Calculated properties

Crystal & Space group & System & Functional & Result & lab value \\
\hline
BaHgGa2Al & I-4m2 & in the BaZnGa2Al lattice & MS2 & density of states within about 0.2 eV of the Fermi level 0.262 states/eV per atom & - \\
TaNi4Cu & F-43m & - & r²SCAN+SOC & density of states within about 0.2 eV of the Fermi level 0.649 states/eV per atom & - \\
HfTa3C2As2 & P3m1 & - & r²SCAN+rVV10 & density of states within about 0.2 eV of the Fermi level 0.234 states/eV per atom & - \\
HfPtAg2 & I4/mmm & - & DFT (PBEsol) & density of states within about 0.2 eV of the Fermi level 0.462 states/eV per atom; mean Fermi velocity 4.102 10⁵ m/s; shear modulus (Hill average) 53.31 GPa; Young's modulus (Hill average) 144.7 GPa; elastic constant C11 225.5 GPa; elastic constant C12 180.6 GPa & - \\
BaAgGa3 & I4mm & (001) biaxial strain, ε = +0.8% & BLYP & density of states within about 0.2 eV of the Fermi level 0.492 states/eV per atom; energy relative to the unstrained cell 0.374 meV/atom; mean in-plane stress, positive in tension 0.364 GPa & - \\
AlHf4N4 & I4/m & at 8 gigapascals & r2SCAN meta-GGA & density of states within about 0.2 eV of the Fermi level 0.389 states/eV per atom & - \\
Ti3W & Amm2 & - & r2SCAN meta-GGA & density of states within about 0.2 eV of the Fermi level 1.424 states/eV per atom; mean Fermi velocity 2.554 10⁵ m/s; Drude plasma energy (mean over directions) 4.445 eV; resistivity times mean free path, ρλ (mean over directions) 8.396 10⁻¹⁶ Ω m² & - \\
MgHfAg4 & Cmmm & at 1.5 gigapascals & HSE03 & density of states within about 0.2 eV of the Fermi level 0.351 states/eV per atom & - \\
ScZrW4 & F-43m & - & DFT-LDA & density of states within about 0.2 eV of the Fermi level 0.681 states/eV per atom & - \\
hexagonal MgB2 & - & under +1.5% shear between [1-100] and [11-20] & WC & density of states within about 0.2 eV of the Fermi level 0.236 states/eV per atom; mean Fermi velocity 8.333 10⁵ m/s; energy relative to the unstrained cell 1.245 meV/atom; shear stress 2.727 GPa & - \\
B20 MnSi & - & - & DFT-LDA & density of states within about 0.2 eV of the Fermi level 0.796 states/eV per atom; spin polarisation near the Fermi level -25.50 %; largest spin moment on one atom 1.157 μB & ordered moment 0.4 μB (B20, for Mn, approximate, helical ordered state) \\
RhNi2Mg3 & P4/mmm & - & TM & density of states within about 0.2 eV of the Fermi level 0.389 states/eV per atom & - \\
Hf3Ni & P4/mmm & - & DFT (PBEsol) & density of states within about 0.2 eV of the Fermi level 0.888 states/eV per atom; mean Fermi velocity 3.153 10⁵ m/s; shear modulus (Hill average) 58.30 GPa; Young's modulus (Hill average) 152.4 GPa; elastic constant C11 226.6 GPa; elastic constant C12 77.27 GPa & - \\
BaCa2Zn2 & Cmmm & - & HISS & density of states within about 0.2 eV of the Fermi level 0.607 states/eV per atom; shear modulus (Hill average) 13.74 GPa; Young's modulus (Hill average) 33.78 GPa; Poisson's ratio (Hill average) 0.229; longitudinal speed of sound in a polycrystal 3.445 km/s; transverse speed of sound in a polycrystal 2.042 km/s & - \\
V2Se & P4/nmm & - & rVV10 & density of states within about 0.2 eV of the Fermi level 0.869 states/eV per atom & - \\
TiSnS3Se & Pm & - & DFT-LDA & density of states within about 0.2 eV of the Fermi level 0.272 states/eV per atom & - \\
Sr2Ca & R-3m & - & HISS & density of states within about 0.2 eV of the Fermi level 1.024 states/eV per atom; mean Fermi velocity 4.178 10⁵ m/s & - \\
RuCu5 & R32 & - & HSE12s+SOC & density of states within about 0.2 eV of the Fermi level 0.292 states/eV per atom & - \\
Ba2HfTaO6 & P4/mmm & - & r²SCAN+D3(BJ) & density of states within about 0.2 eV of the Fermi level 0.238 states/eV per atom & - \\
MnPd2In & Fm-3m & at 5 gigapascals & HSE06 hybrid DFT & density of states within about 0.2 eV of the Fermi level 0.331 states/eV per atom; spin polarisation near the Fermi level -12.96 %; largest spin moment on one atom 4.486 μB & MnPd2In (Fm-3m) at ambient pressure: ordered moment 4.3 μB (powder, for Mn, neutron diffraction) \\
LaNi2As2 & I4/mmm & (001) biaxial strain, ε = +0.75% & DFT (PBEsol) & density of states within about 0.2 eV of the Fermi level 0.412 states/eV per atom; energy relative to the unstrained cell 0.991 meV/atom; mean in-plane stress, positive in tension 1.277 GPa & - \\
K3P & P6/mmm & - & r²SCAN+D3(BJ) & density of states within about 0.2 eV of the Fermi level 0.600 states/eV per atom; mean Fermi velocity 1.139 10⁵ m/s & - \\
Ba2ScO3 & Immm & uniaxially strained by -0.75% along [001] & HSE06 hybrid DFT & density of states within about 0.2 eV of the Fermi level 0.106 states/eV per atom; energy relative to the unstrained cell 0.417 meV/atom; uniaxial stress, positive in tension -0.975 GPa & - \\
Mn4Co3Ni & P4/mmm & - & DFT (PBEsol) & density of states within about 0.2 eV of the Fermi level 0.866 states/eV per atom; spin polarisation near the Fermi level 59.97 %; shear modulus (Hill average) 103.8 GPa; Young's modulus (Hill average) 266.3 GPa; elastic constant C11 304.4 GPa; elastic constant C12 166.4 GPa & - \\